According to r2SCAN, La2Co9Al in Cmmm has a volume of 15.1 A^3/atom.
At the r2SCAN level, Au2RhZr in No. 119 shows a volume of 17.0 A^3/atom.
At the r2SCAN level, Ir5Sc in No. 65 shows a volume of 14.8 A^3/atom.
According to r²SCAN+rVV10, VSe4I in C2/c has a volume of 27.6 A^3/atom.
According to r2SCAN, CuMn2CrN in No. 115 has a volume of 12.1 A^3/atom.
According to r2SCAN, CeAg2In in Fm-3m has a volume of 22.7 A^3/atom. When it is measured, the volume is 22.45 Å³/atom (diffraction).
At the r2SCAN level, ScMg2Zn in Cmcm shows a volume of 19.9 A^3/atom.
According to r2SCAN, SrIrZnSn2 in P4/nmm has a volume of 23.4 A^3/atom.
At the r2SCAN level, RuRaTeO6 in No. 149 shows a volume of 16.0 A^3/atom.
At the r²SCAN+U level, WMnLaSrO6 in No. 82 shows a volume of 13.2 A^3/atom.
According to r2SCAN, PtRu3La2Ge4 in No. 115 has a volume of 18.9 A^3/atom.
At the r²SCAN+rVV10 level, AuLa2Te4 in No. 11 shows a volume of 31.0 A^3/atom.